DFT results

CuAsF$_6$ in R-3 | r2SCAN+rVV10 | volume 12.1 Å3/atom
Nb5Se8 in P63/mmc | r2SCAN+rVV10 | volume 21.1 Å3/atom
Li$_2$ZnSi$_2$Te$_2$Se$_4$ in P1 | DFT (r2SCAN) | volume 25.9 Å3/atom
Na$_2$SeS in P-6m2 | r2SCAN+rVV10 | volume 23.0 Å3/atom
CsBa$_3$O(N$_3$)$_2$F$_3$ in C2/m | r2SCAN+rVV10 | volume 19.4 Å3/atom
Zn$_2$P$_2$S$_6$ in P-1 | r2SCAN+rVV10 | volume 21.2 Å3/atom
NiAs-type IrTe | DFT (r2SCAN) | volume 20.3 Å3/atom [lab value: volume 18.09 Å³/atom (diffraction)]
IrPd$_4$Sb$_5$ in C2/c | DFT (r2SCAN) | volume 20.4 Å3/atom
Tl4Ba3V2O8TeBr2 in P-3m1 | DFT (r2SCAN) | volume 23.9 Å3/atom
HfTaSnB3 in Cmcm | DFT (r2SCAN) | volume 13.0 Å3/atom
Zn$_{28}$PdO$_{30}$ in Cm | hybrid DFT (HSE06) | volume 11.9 Å3/atom
TiHg in P4/nmm | DFT (r2SCAN) | volume 19.1 Å3/atom [lab value: TiHg (P4/mmm): volume 18.29 Å³/atom (diffraction)]
CoAsS in P213 | r2SCAN+rVV10 | volume 14.2 Å3/atom [lab value: CoAsS (Pca21): volume 14.49 Å³/atom (diffraction)]
Nb4Pt5Sn5 in I-4 | DFT (r2SCAN) | volume 21.6 Å3/atom
RbGa$_3$O$_5$ in Pna2$_1$ | DFT (r2SCAN) | volume 14.8 Å3/atom
VW$_8$O$_{25}$ in P2 | DFT (r2SCAN) | volume 13.8 Å3/atom
HfMnSi in P-62m | DFT (r2SCAN) | volume 15.7 Å3/atom
CsBaAu$_3$ in Cmcm | DFT (r2SCAN) | volume 32.4 Å3/atom
InNHCl in Pmn2$_1$ | HSE06+D3 | volume 14.4 Å3/atom
Ce$_3$Zr$_9$C$_8$N$_4$ in Pmm2 | DFT (r2SCAN) | volume 13.8 Å3/atom
orthorhombic Ba$_2$In$_2$O$_5$ | hybrid DFT (HSE06) | volume 17.0 Å3/atom [lab value: volume 16.97 Å³/atom (diffraction)]
TaIr$_3$Pd$_2$ in P-3m1 | DFT (r2SCAN) | volume 14.8 Å3/atom
SiC in Cmc2$_1$ | DFT (r2SCAN) | volume 10.4 Å3/atom [lab value: SiC (R3m): volume 10.33 Å³/atom (diffraction)]
Sb$_{10}$F$_{29}$ in Cm | r2SCAN+rVV10 | volume 15.8 Å3/atom